| Compound | Space group | Case | Method | Result | experimental value |
|---|---|---|---|---|---|
| ordered W0.25Mo0.75N | P3m1, trigonal | +1.6% (0001) biaxial strain | LDA | electronic density of states near the Fermi level (within about 0.4 eV) 0.395 states/eV per atom; elastic strain energy 11.29 meV per atom; half-trace of the in-plane stress tensor (compression negative) 11.46 GPa | - |
| TlBiS2 | R-3m | - | HSE06@PBE | calculated band gap 0.61 eV | band gap 0.4 eV |
| ordered Rb0.5K0.5CdF3 | P4/mmm, tetragonal | - | GGA-PBEsol | ρ 4.538 g/cc; average nearest-neighbor distance 2.375 angstrom; a 4.393 angstrom; lattice constant c 8.785 angstrom; mean bond length between the Cd site and its 6 nearest neighbours 2.197 angstrom | - |
| KYS2 | R-3m, rhombohedral | uniaxial [1-100] strain of +1.5% | HSE06@PBE | calculated minimum direct band gap 4.179 eV | - |
| FeB-type hafnium monosilicide | Pnma, orthorhombic | uniaxial [100] strain of +1% | GGA-PBEsol | V/N 16.7 A^3/atom | unstrained HfSi (Pnma): volume 16.97 Å³/atom (diffraction) |
| Zn2Te3O8 | C2/c | - | GGA-PBEsol | d_min(Zn–first shell) 2.010 angstrom; maximum distance from Zn to its first-shell neighbors 2.154 angstrom | - |
| RuNi | R-3m | +1.6% biaxial strain in the (0001) plane, other dimensions held | LDA | average nearest-neighbor distance 2.548 angstrom; d_min(Ni–first shell) 2.548 angstrom; maximum distance from Ni to its first-shell neighbors 2.611 angstrom | - |
| PbCdSeTe | R3m | at 2 GPa | GGA-PBEsol | V/N 26.5 A^3/atom | - |
| ordered NiGe0.5Si0.5 | P21/m, monoclinic | +2% (001) biaxial strain | MACE-MPA-0 (machine-learned potential) | elastic strain energy 6.395 meV per atom; half-trace of the in-plane stress tensor (compression negative) 3.854 GPa | - |
| ordered Mg0.375Zn0.625S | Pm, monoclinic | - | GGA-PBEsol | hole effective mass m_h* harmonically averaged over directions 0.511 m0 | - |
| MoCo2Al | Fm-3m, cubic | - | LDA | softest optical mode frequency at q = 0 (negative if unstable) 165.8 cm^-1 | - |
| zinc-blende boron phosphide | F-43m, cubic | - | LAK | calculated band gap 1.78 eV | band gap 2.0 eV (zinc blende) |